{"formula": "monoclinic Y2ScAlN4", "sg": "Cm", "xc": "DFT (PBEsol)", "E_f [eV per atom]": -1.59}
{"formula": "rhombohedral NiO", "sg": "R-3m", "case": "+2.4% uniaxial strain along [0001], other dimensions held", "xc": "DFT (PBEsol)", "magnetic moment [μ_B/atom]": 0.00}
{"formula": "orthorhombic Li2NiAs2O7", "sg": "Imma", "xc": "PBE+U", "cell volume per atom [Å³/atom]": 14.3}
{"formula": "cubic perovskite BaZrO3", "xc": "HSE06@PBE", "calculated Eg^dir [eV]": 5.242, "experimental value": "smallest direct gap = 4.89 eV (cubic perovskite, UV-visible transmittance)"}
{"formula": "Cs2PbGeO4", "sg": "C2", "xc": "PBE0@PBE", "calculated Eg^dir [eV]": 4.511}
{"formula": "hexagonal AlN", "sg": "P63/mmc", "case": "started as NiAs type", "xc": "LDA (VWN)", "remark": "doubtful: it includes the strain energy of another functional's geometry", "total energy per atom referenced to the zinc-blende (B3) structure [meV atom⁻¹]": 242.6}
{"formula": "monoclinic RuCoPd2Si8", "sg": "P2/m", "xc": "revPBE", "density of states within about 0.4 eV of the Fermi energy [states/eV per atom]": 0.264}
{"formula": "cubic HfB", "sg": "Fm-3m", "case": "on the lattice of HfC", "xc": "DFT (PBE)", "remark": "without LO-TO splitting", "highest optical phonon frequency at Γ [cm-1]": 542}
{"formula": "tetragonal Li4AgBr5", "sg": "I4/mmm", "xc": "DFT (PBE)", "ρ [g/cm3]": 4.014, "nearest-neighbor distance averaged over all atoms [Å]": 2.732, "unit-cell edge length a [Å]": 3.969, "c-axis length [Å]": 28.11, "mean Br-site bond distance (CN = 6) [Å]": 2.808}
{"formula": "orthorhombic FeCoPdCu", "sg": "Pmmm", "xc": "DFT (LDA)", "density of states within about 0.2 eV of the Fermi energy [states/eV per atom]": 0.859, "⟨vF⟩ [10⁵ m/s]": 2.925, "DOS spin polarization near EF [%]": -60.20, "largest single-site spin moment (m_max) [μ_B]": 2.842}
{"formula": "TiSnSSe3", "case": "sheet, +3% uniaxial strain along a shortest lattice vector, other dimensions held", "xc": "PET-MAD-S 1.6 (machine-learned potential)", "strain energy per atom [meV atom⁻¹]": 5.818, "σ2D (uniaxial, tensile positive) [N/m]": 1.543}
{"formula": "cubic Laves phase LaAl2", "sg": "Fd-3m", "xc": "DFT (PBEsol)", "density of states within about 0.2 eV of the Fermi energy [states/eV per atom]": 0.642, "G_Hill [GPa]": 48.62, "Young's modulus (Voigt–Reuss–Hill average) [GPa]": 119.0, "C11 [GPa]": 146.5, "C12 [GPa]": 34.35, "C44 [GPa]": 44.20, "experimental value": "C11 = 144 GPa"}